Mg2 S1 Te1 (P4/mmm, #123); DFT (PBE); density: 3.845 g/cm³; mean distance to the nearest neighbour: 2.808 Å; lattice constant a: 4.002 Å; lattice constant c: 5.616 Å; mean distance from the Mg site to its 6 nearest neighbours: 2.823 Å
Ge1 Pd1 Ti1 (P4/nmm, #129); DFT (PBEsol) (remark: doubtful: it includes the strain energy of another functional's geometry); formation energy: -0.5 eV/atom
2H-Si; DFT (r2SCAN); volume: 20 Å³/atom [measured: Si (Fd-3m): volume = 20.02 Å³/atom (diffraction)]
C5 Mo2 V2 W1 (R-3m, #166), same cell size and shape as V2WNb2C5; DFT (PBEsol); density of states within about 0.2 eV of the Fermi level: 0.501 states/eV per atom
α-quartz SiO2 (P3221), -1% biaxial strain in the (0001) plane; DFT (r2SCAN); electron effective mass: 0.49 m_e [measured: SiO2 (amorphous): electron mass = 0.5 m_e (film, tunnelling effective mass, thermally grown thin oxide, Fowler-Nordheim tunnelling)]
Co2 Hf1 Si2 (I4/mmm, #139), under uniaxial strain of +1.6% in the [001] direction; PET-OMAD-S (machine-learned potential) (remark: without LO-TO splitting); highest zone-center phonon: 509 cm-1
Hf2 S1 Se1 Si2 (P4mm, #99), under uniaxial strain of +1% in the [001] direction; DFT (PBE); lattice constant a: 3.550 Å; lattice constant c: 8.438 Å; density: 8.184 g/cm³; mean distance to the nearest neighbour: 2.640 Å; shortest distance from Se to its first shell of neighbours: 2.739 Å; longest distance from Se to its first shell of neighbours: 2.739 Å
Hf1 Mo1 S4 (P-6m2, #187); rev-vdW-DF2 (remark: without LO-TO splitting); highest zone-center phonon: 425 cm-1
Ni3 Ru2 Sn2 (Pnma, #62); DFT (PBE); lattice constant a: 8.508 Å; lattice constant b: 4.183 Å; lattice constant c: 12.01 Å
Hf2 K1 La1 O6 (P4/mmm, #123); PBEsol+D3(BJ)-ATM; bulk modulus: 181 GPa
O8 Si3 Sn1 (P2/m, #10), under uniaxial strain of -1.5% in the [001] direction; DFT (PBEsol); electron effective mass: 0.41 m_e
Nb3 Sb1 (Pm-3n, #223), under biaxial strain of -1.6% in the (001) plane; SevenNet-l3i5 (machine-learned potential); energy relative to the unstrained cell: 8.865 meV/atom; mean in-plane stress, positive in tension: -4.785 GPa
Mo1 Se8 W3 (P-6m2, #187), under uniaxial strain of +2% in the [11-20] direction; GFN1-xTB (tight binding); volume: 19 Å³/atom
In (R-3m, #166); r²SCAN+SOC (remark: doubtful); density of states within about 0.4 eV of the Fermi level: 0.420 states/eV per atom
C1 N2 V1 W2 (Cm, #8), under biaxial strain of -1.5% in the (010) plane; DFT (PBEsol); longest distance from C to its first shell of neighbours: 2.153 Å; strain normal to the (010) plane: 0.852 %
Ge1 Si7 (R3, #146); PET-OMAD-S (machine-learned potential); volume: 18 Å³/atom
4H-SiC, initial structure: P63mc; r²SCAN+rVV10 (remark: doubtful: it includes the strain energy of another functional's geometry); energy relative to the R3m structure: 0.24 meV/atom
Bi1 In1 S3, sheet; HSE06@PBE; calculated band gap: 2.5 eV
Fe1 Ge2 K2 O6 (C222_1, #20); PBE+U; magnetic moment: 0.4 μB/atom
MgCdCu2O4 (R3m); vdW-DF-C09; magnetic moment: 0.0 μB/atom
Hg2 Te3 Zn1 (C2, #5), under biaxial strain of -1% in the (001) plane; DFT-LDA; calculated smallest direct gap: 0.749 eV
S1 Se1 Sn2 (R-3m, #166); DFT (PBE); formation energy: -0.4 eV/atom
FePtNi2 (Pmmm), +0.8% biaxial strain in the (001) plane; DFT (PBEsol); volume: 12 Å³/atom
Ca1 S3 Sn1 (P4mm, #99); DFT (PBEsol); density of states within about 0.2 eV of the Fermi level: 0.164 states/eV per atom
Al5 B1 N6 (P3m1, #156); r²SCAN+rVV10; hole mass (harmonic mean over directions): 0.806 m_e
Al1 In1 N4 Sc2 (P2/m, #10); SevenNet-l3i5 (machine-learned potential); volume: 11 Å³/atom
Ca6SnGeO2 (P4/mmm); SevenNet-l3i5 (machine-learned potential); volume: 22 Å³/atom
O4 Si1 Ti1 (F-43m, #216); HSEsol; calculated smallest direct gap: 5.890 eV
AgCu3Ni2Sn2 (R3m), at 5 GPa; DFT (PBE); change in volume: -3.699 %
Ge1 Si1 (P-6m2, #187), +2% uniaxial deformation along [11-20], cell otherwise fixed; GFN1-xTB (tight binding) (remark: doubtful: the gap is so narrow that the bands may be crossed or inverted); calculated smallest direct gap: 0.995 eV
Al8Te4Se3S (P3m1), -2.4% biaxial strain in the (0001) plane; PBE+D3(BJ); hole mass (harmonic mean over directions): 0.320 m_e; energy relative to the unstrained cell: 10.48 meV/atom; mean in-plane stress, positive in tension: -2.594 GPa
Cd1 Mg1 S3 Zn1 (P3m1, #156); DFT (PBEsol); electron effective mass: 0.17 m_e